First-principles data

formula	space group	experimental value	theory	result
Na6TeO6	P2_1/c	-	DFT-r2SCAN	density 3.86 g/cm³; energy above competing phases 14 meV/atom; cohesive energy 3.62 eV/atom
Ba3Zr2S7	I4/mmm	-	DFT-r2SCAN	density 4.20 g/cm³; energy above competing phases 7 meV/atom; cohesive energy 5.37 eV/atom
zinc-blende BP	F-43m	density = 2.9 g/cm³ (cubic, 298 K), cohesive energy = 5.14 eV per atom (with the zero-point energy taken out)	r2SCAN+rVV10	density 2.98 g/cm³; energy above competing phases -305 meV/atom; cohesive energy 5.42 eV/atom
Al8Ag3Ca3	Immm	-	DFT-r2SCAN	density 3.88 g/cm³; energy above competing phases 30 meV/atom; cohesive energy 3.40 eV/atom; states at Fermi level 0.26 per eV per atom
AlZn2CuTe4	I-42m	-	r2SCAN+rVV10	density 5.51 g/cm³; energy above competing phases 0 meV/atom; cohesive energy 3.12 eV/atom
LaSiTe3	R-3	-	r2SCAN+rVV10	density 5.08 g/cm³; energy above competing phases 100 meV/atom; cohesive energy 4.23 eV/atom
Ir8Fe3	C2/m	-	r2SCAN+rVV10	density 18.95 g/cm³; energy above competing phases 16 meV/atom; cohesive energy 6.96 eV/atom; states at Fermi level 0.68 per eV per atom
Pd7Fe	I4/mmm	-	DFT-r2SCAN	density 11.31 g/cm³; energy above competing phases 5 meV/atom; cohesive energy 4.27 eV/atom; states at Fermi level 0.73 per eV per atom
Cu2Ti3O	P4_132	-	DFT-r2SCAN	density 6.32 g/cm³; energy above competing phases 38 meV/atom; cohesive energy 5.14 eV/atom; states at Fermi level 0.67 per eV per atom
VCa2O4	Pbam	-	r2SCAN+U	density 3.89 g/cm³; energy above competing phases 24 meV/atom
orthorhombic Ni2La3O7	Cmcm	-	DFT-r2SCAN	density 7.12 g/cm³; energy above competing phases -3 meV/atom
Nb14S5	Pnma	-	DFT-r2SCAN	density 7.76 g/cm³; energy above competing phases -10 meV/atom; cohesive energy 6.17 eV/atom; states at Fermi level 0.50 per eV per atom
Li3TlCl6	R3	-	DFT-r2SCAN	density 3.42 g/cm³; energy above competing phases 11 meV/atom; cohesive energy 3.04 eV/atom
SnPd4Sc3	Im-3m	-	DFT-r2SCAN	density 7.94 g/cm³; energy above competing phases 98 meV/atom; cohesive energy 4.77 eV/atom; states at Fermi level 0.58 per eV per atom
tetragonal CsN3	-	density = 3.5 g/cm³ (approximate)	DFT-r2SCAN	density 3.32 g/cm³; energy above competing phases -14 meV/atom; cohesive energy 3.95 eV/atom
Mo3Ag2Te3O16	C2	-	DFT-r2SCAN	density 5.54 g/cm³; energy above competing phases 8 meV/atom; cohesive energy 4.59 eV/atom
BaMg2S3	Cmcm	-	DFT-r2SCAN	density 2.97 g/cm³; energy above competing phases 202 meV/atom
CH2ClF	P2_1	-	rev-vdW-DF2	density 1.70 g/cm³; energy above competing phases 226 meV/atom
ScV2O4	I41/amd	-	DFT-r2SCAN	density 4.45 g/cm³; energy above competing phases 34 meV/atom; cohesive energy 6.48 eV/atom; states at Fermi level 0.15 per eV per atom
ZrK2Ge2O7	C2/c	-	DFT-r2SCAN	density 4.07 g/cm³; energy above competing phases -41 meV/atom; cohesive energy 5.32 eV/atom
Cd3Hg2SeS4	I-4m2	-	DFT-r2SCAN	density 5.97 g/cm³; energy above competing phases 14 meV/atom; cohesive energy 2.42 eV/atom
K2SiAs2	Ibam	-	DFT-r2SCAN	density 2.87 g/cm³; energy above competing phases -90 meV/atom; cohesive energy 3.01 eV/atom
ZrGe3	Cmcm	-	DFT-r2SCAN	density 6.99 g/cm³; energy above competing phases 99 meV/atom; cohesive energy 4.70 eV/atom; states at Fermi level 0.24 per eV per atom
Y2Co5B4	Fmmm	-	DFT-r2SCAN	density 6.96 g/cm³; energy above competing phases 24 meV/atom; cohesive energy 5.60 eV/atom; states at Fermi level 0.29 per eV per atom
Au3BaSb	P4/nmm	-	DFT-r2SCAN	density 11.03 g/cm³; energy above competing phases 85 meV/atom; cohesive energy 3.53 eV/atom; states at Fermi level 0.32 per eV per atom
CoTiSi	Pnma	-	DFT-r2SCAN	density 5.80 g/cm³; energy above competing phases -39 meV/atom; cohesive energy 5.46 eV/atom; states at Fermi level 0.45 per eV per atom
Au4Cu3Pd	P4/mmm	-	DFT-r2SCAN	density 15.08 g/cm³; energy above competing phases 9 meV/atom; cohesive energy 3.74 eV/atom; states at Fermi level 0.29 per eV per atom
Hf3SiO8	P-43m	-	DFT-r2SCAN	density 9.20 g/cm³; energy above competing phases 69 meV/atom; cohesive energy 7.43 eV/atom
VZnAs2S6	C2	-	r2SCAN+rVV10	density 3.71 g/cm³; energy above competing phases 156 meV/atom; cohesive energy 3.56 eV/atom
Zn2GeSiP4	I-4	-	r2SCAN+rVV10	density 3.84 g/cm³; energy above competing phases 0 meV/atom; cohesive energy 3.64 eV/atom
Cu2SiS3	P21/c	Cu2SiS3 (hexagonal (wurtzite), P63mc): density = 3.89 g/cm³ (X-ray density from lattice parameters)	DFT-r2SCAN	density 3.79 g/cm³; energy above competing phases 44 meV/atom; cohesive energy 4.07 eV/atom
Si2Se	Cmcm	-	r2SCAN+rVV10	density 3.27 g/cm³; energy above competing phases 53 meV/atom; cohesive energy 4.31 eV/atom; states at Fermi level 0.01 per eV per atom